DFT results

formula  symmetry  system  method  remark  theoretical minimum direct band gap [eV]  measured
MgCdZnSe3  P1  -  hybrid DFT (HSE06)  -  2.511  -
Th₂NAsO  P3m1, No. 156  (0001)-plane biaxial strain: +1.5%, cell clamped out of plane  PBE0  -  2.426  -
Si₂ZrTiO₈  Cmm2, No. 35  -  DSH  -  4.736  -
ordered GeS₀.₇₅Te₀.₂₅  C2/m, No. 12  -  evGW0@r2SCAN  doubtful: the gap is so narrow that the bands may be crossed or inverted  0.123  -
Rb₂NaAsBr₂Cl₄  I4/mmm, No. 139  lattice fixed to that of Cs₂NaAsBr₂Cl₄  DD-r2SCANH  -  5.114  -
In2SSe2  I41md  -  r2SCAN0  -  3.232  -
Li₂TiF₆  P-31m, No. 162  +1.12% shear deformation between [0001] and [1-100]  DFT (PBEsol)  -  4.867  -
SrNbNO2  P4mm  +1.5% shear strain between [100] and [001]  DFT (PBEsol)  -  1.374  unstrained SrNbNO2 (perovskite, I4/mcm): band gap = 1.8 eV (powder, UV-vis diffuse reflectance spectroscopy)